When orthorhombic SiSe2 in Ibam is calculated with PBE+D3(BJ), the volume is 27.0 Å³ per atom. In experiments on it, the volume is 28.25 Å³/atom (diffraction).

When ZrCrCN in P3m1 is calculated with GGA-PBEsol, the volume is 10.6 Å³ per atom.

We ran r²SCAN on YScAlInN4 in Cm (1 + 1 superlattice) and found that its volume is 12.1 Å³ per atom.

When rhombohedral CdZnSSe in R3m is calculated with GGA-PBE, the volume is 24.6 Å³ per atom.

We ran r2SCAN+D3(BJ) on monoclinic Mo2SSe2Te in Pm and found that its volume is 21.0 Å³ per atom.

We ran PBE+D3 on monoclinic In2AlGaN4 in Pm (SL with (m, n) = (2, 2)) and found that its volume is 13.5 Å³ per atom.

We ran SevenNet-0 (machine-learned potential) on monoclinic PdCo2Pt in C2/m and found that its volume is 13.5 Å³ per atom.

When tetragonal Mn2NiCuBiSb in P-4m2 (SL with (m, n) = (2, 2)) is calculated with GGA-PBEsol, the volume is 17.9 Å³ per atom.

When Hf2SO in P-6m2 is calculated with GGA-PBEsol, the volume is 14.1 Å³ per atom.

When tetragonal BaSrZr2O6 in P4/mmm is calculated with PET-OMat-S (machine-learned potential), the volume is 14.9 Å³ per atom.

We ran r²SCAN on AlAg in Pmma (1 + 1 superlattice) and found that its volume is 16.4 Å³ per atom. In the lab, AlAg (R-3m) shows a volume of 17.18 Å³/atom (diffraction).

We ran GGA-PBE on hexagonal Co2AgPd in P-6m2 (SL with (m, n) = (4, 4)) and found that its volume is 14.0 Å³ per atom.

When tetragonal InGaSb2 in P-4m2 (SL with (m, n) = (3, 3)) is calculated with PET-OMat-S (machine-learned potential), the volume is 33.2 Å³ per atom.

When ZrTiNbN3 in P3m1 is calculated with GGA-PBEsol, the volume is 10.5 Å³ per atom.

When rhombohedral Mo2P2O in R-3m is calculated with BLYP, the volume is 19.4 Å³ per atom.

We ran PBE+D3(BJ) on trigonal ZrSe2 in P-3m1 and found that its volume is 24.3 Å³ per atom.

When tetragonal Ba2ZrTiO6 in P4/mmm (SL with (m, n) = (2, 2)) is calculated with rigid-ion Morse (force field), the volume is 13.9 Å³ per atom.

When rhombohedral Cs2SnBr3Cl3 in R3m (SL with (m, n) = (1, 1)) is calculated with GGA-PBEsol, the volume is 33.2 Å³ per atom.

We ran PET-OMat-S (machine-learned potential) on MnFeCo2Pt2Ni2 in P4mm (1 + 1 superlattice) and found that its volume is 12.5 Å³ per atom.

When TiNbTa2Si8 in C222 (1 + 1 superlattice) is calculated with GGA-PBE, the volume is 14.6 Å³ per atom.

When bct Sn in I4/mmm is calculated with PET-OMAD-S (machine-learned potential), the volume is 26.2 Å³ per atom. Measurements on it find a volume of 29.51 Å³/atom (diffraction).

We ran MACE-MPA-0 (machine-learned potential) on rhombohedral CoNiSi2Ge2 in R-3m (SL with (m, n) = (4, 4)) and found that its volume is 14.3 Å³ per atom.

When orthorhombic Sn2Si2CGe3 in Pmm2 is calculated with r²SCAN, the volume is 21.3 Å³ per atom.

When NiPtAg2Cu4 in P4/mmm (2 + 2 superlattice) is calculated with SevenNet-0 (machine-learned potential) (remark: doubtful: it relaxed to a cell whose proportions differ from the given one's by over 8%), the volume is 13.7 Å³ per atom.